Within optPBE-vdW, TaAsO₅ [P4/nmm, No. 129] (-3.6% uniaxial deformation along [110], cell otherwise fixed) is found to have a ΔE vs. the undeformed cell of 12.65 meV atom⁻¹ and a uniaxial stress (+ tensile, − compressive) of -8.162 GPa.
Within HSE, chalcopyrite silver thioaluminate (-1.2% biaxial strain parallel to (110)) is found to have a computed band gap of 3.21 eV. In experiments on unstrained AgAlS2 (I-42d), the band gap is 3.13 eV (single crystal, room-temperature gap).
Sc4PAsBi2 [P2/m] (at 0.5 GPa) was studied in r²SCAN, where its D(E) averaged from about 0.2 eV below to about 0.2 eV above E_F equals 0.220 states/eV per atom.
Tl₃SbSe₃ [R3m, No. 160] was studied in r²SCAN, where its lowest optical phonon frequency at Γ (imaginary shown as negative) equals 26.68 cm^-1.
Pd₃GeSi₂ [P4/mmm, No. 123] was studied in PET-MAD-S 1.6 (machine-learned potential), where its volume equals 14.9 Å³ per atom.
gallium orthotantalate [Cmmm, No. 65] (uniaxially strained by +2% along [010]) was studied in GGA-PBEsol, where its ΔE vs. the undeformed cell equals 2.687 meV atom⁻¹ and its uniaxial stress (+ tensile, − compressive) equals 4.092 GPa.
Within DFT-LDA, AgAu₅Sn₂ [I4/mmm, No. 139] (remark: doubtful: it includes the strain energy of another functional's geometry) is found to have a formation enthalpy of -0.03 eV atom⁻¹.
Within HSE, cubic BaZrO3 [Pm-3m] (+2% uniaxial strain along [001]) is found to have a computed lowest direct band-gap energy E_dir of 4.857 eV. In the lab, unstrained BaZrO3 (cubic perovskite, Pm-3m) shows a smallest direct gap of 5.3 eV (Gamma-Gamma).
Within HSE, ScNiCuAl [F4̄3m, No. 216] is found to have a B_0 of 122 GPa.
Within optB86b-vdW, V4Pd [I4/mmm] is found to have a D(E) averaged from about 0.2 eV below to about 0.2 eV above E_F of 1.298 states/eV per atom.
Be2CdZnTe2Se2 [Pmm2] was studied in r²SCAN (remark: without LO-TO splitting), where its highest Γ-point phonon frequency equals 468 cm^-1.
Within PET-MAD-S 1.6 (machine-learned potential), Ag2HPS4 [P1] (remark: without LO-TO splitting) is found to have a highest Γ-point phonon frequency of 2539 cm^-1.